DFT results

According to DFT (r2SCAN), uranium diarsenide in P4/nmm, #129 has a volume of 21.9 Å³/atom. Experiment gives it a volume of 21.15 Å³/atom (diffraction).

According to DFT (r2SCAN), Ag1 Au1 Ba2 (111) in Amm2, #38 has a surface energy of 0.45 J/m2.

According to DFT (r2SCAN), polar Dion–Jacobson phase CsNdNb₂O₇ has a density of 5.66 g/cm³ and an energy above competing phases of 13 meV/atom.

According to r²SCAN+D4, Ag1 Bi1 Sb1 Te4 in R3m, #160 has a volume of 30.6 Å³/atom.

According to r²SCAN+rVV10, Rb4CuCl5 in C2/m has an energy of formation of -1.90 eV/atom.

At the DFT (PBE) level, Pt4Ge3P in Pm shows a volume of 16.7 Å³/atom.

According to r²SCAN+rVV10, ZrPdAu in P4/mmm has a density of 12.32 g/cm³, a cohesive energy of 5.48 eV/atom and a states at Fermi level of 0.432 per eV per atom.

At the DFT (PBE) level, L21 YPd₂In (111) shows a surface energy of 1.19 J/m2.

According to r²SCAN+rVV10, a neutral S vacancy in Hf1 S3 Tl2 in P2₁/m, #11 has a change of the net moment by a vacancy of 0.00 μB.

At the r²SCAN+rVV10 level, the (001) surface of BaIrGa in P4/nmm shows an ionization energy of 2.22 eV.

According to DFT (r2SCAN), thallium(I) uranate in Cmce, #64 has an energy of formation of -2.27 eV/atom.

According to DFT (r2SCAN), Cu2 Ge5 Se12 in I4̄, #82 has a largest atomic moment of 0.33 μB, a magnetisation of 0.00 T, a size of the spin polarisation at Fermi level of 0.0 % and a lead of parallel spins over the best other order of -1 meV per magnetic atom.